rhombohedral AlGa3O6 [R3] by r²SCAN => average volume per atom 9 A^3/atom
orthorhombic HfTi3Si4 [Pmmm] by r²SCAN => average volume per atom 15 A^3/atom
orthorhombic CH4N2Se [Pmc21] by rVV10 => average volume per atom 12 A^3/atom
MgCdZn4O6 [Cm] by MACE-MPA-0 (machine-learned potential) => average volume per atom 13 A^3/atom
hexagonal W3N [P6322], at a pressure of 3 GPa by r²SCAN => average volume per atom 13 A^3/atom
tetragonal NiCu6Zn [P4/mmm], +0.75% biaxial strain parallel to (001) by r²SCAN => average volume per atom 12 A^3/atom
orthorhombic Al4ZrNbO10 [Amm2] by SevenNet-l3i5 (machine-learned potential) => average volume per atom 11 A^3/atom
tetragonal Ba2SrGaO [P4/mmm] by DFT-LDA => average volume per atom 28 A^3/atom
Rh3Ni7 [C2/m], -2% biaxial strain in the (100) plane by MACE-MPA-0 (machine-learned potential) => average volume per atom 12 A^3/atom
tetragonal Nb2WGe2 [P4/mbm] by r²SCAN => average volume per atom 16 A^3/atom
tetragonal MgCu2WN4 [I-42m] by WC => average volume per atom 12 A^3/atom
hexagonal Ti2Se [P63/mmc] by mBEEF => average volume per atom 17 A^3/atom; vs experimental value: Ti2Se (Pnnm): volume = 16.46 Å³/atom (diffraction)
rhombohedral Y4PdAu2Zn [R-3m], uniaxial [11-20] strain of -2% by PET-OMat-S (machine-learned potential) => average volume per atom 23 A^3/atom
PbTaNbO6 [P-1], P-1 order with 33% unlike pairs by GGA-PBEsol (remark: doubtful: it relaxed to a cell whose proportions differ from the given one's by over 8%) => average volume per atom 15 A^3/atom
monoclinic Y4FeRuCo2 [Pm], +1.5% biaxial strain parallel to (010) by GGA-PBEsol => average volume per atom 20 A^3/atom
trigonal Au4In3Sb3 [P3m1], +2% biaxial strain parallel to (0001) by r²SCAN => average volume per atom 25 A^3/atom
tetragonal Fe2NiAl3 [P4/mmm] by r²SCAN => average volume per atom 12 A^3/atom
orthorhombic HfZr3NbN5 [Imm2] by GGA-PBEsol => average volume per atom 11 A^3/atom
orthorhombic CdZrO3 [Pnma] by r²SCAN => average volume per atom 13 A^3/atom
monoclinic C12H24MnN6O2S4 [P21/c], at a pressure of 2 GPa by rVV10 => average volume per atom 9 A^3/atom; vs experimental value: C12H24MnN6O2S4 (P21/c) at ambient pressure: volume = 10.80 Å³/atom (200 K, diffraction)
NiAs-type TiTe, at a pressure of 3 GPa by rSCAN => average volume per atom 21 A^3/atom; vs experimental value: TiTe (P63/mmc) at ambient pressure: volume = 20.34 Å³/atom (diffraction)
tetragonal Zr5Ni4Al [P4/m], uniaxial [110] strain of +0.8% by MACE-MPA-0 (machine-learned potential) => average volume per atom 17 A^3/atom
tetragonal NbW8 [I4/mmm], +3% biaxial strain parallel to (001) by GFN1-xTB (tight binding) => average volume per atom 17 A^3/atom
triclinic Zr3VTa6Si8 [P1] by MACE-MPA-0 (machine-learned potential) => average volume per atom 16 A^3/atom
Hf2AuAg [Pmma] by r²SCAN => average volume per atom 19 A^3/atom
SbSe2 [C2/m], +1% biaxial strain in the (001) plane by PET-OMat-S+D3(BJ) (machine-learned potential) => average volume per atom 28 A^3/atom
monoclinic CdSnSTe [P21/m] by r²SCAN => average volume per atom 27 A^3/atom
Hf2TiPd4P4 [Pm], -1.5% uniaxial strain along [001] by GGA-PBEsol => average volume per atom 16 A^3/atom
rhombohedral SrZrO3 [R3c] by rigid-ion Morse (force field) (remark: doubtful) => average volume per atom 14 A^3/atom; vs experimental value: SrZrO3 (Pnma): volume = 13.79 Å³/atom (diffraction)
tetragonal LuInH4F2 [I4/mmm] by SevenNet-l3i5 (machine-learned potential) => average volume per atom 17 A^3/atom
tetragonal Y2ScInN4 [I-4m2] by GGA-PBEsol => average volume per atom 13 A^3/atom
HfZrTi2C2N2 [C2/m] by r²SCAN => average volume per atom 11 A^3/atom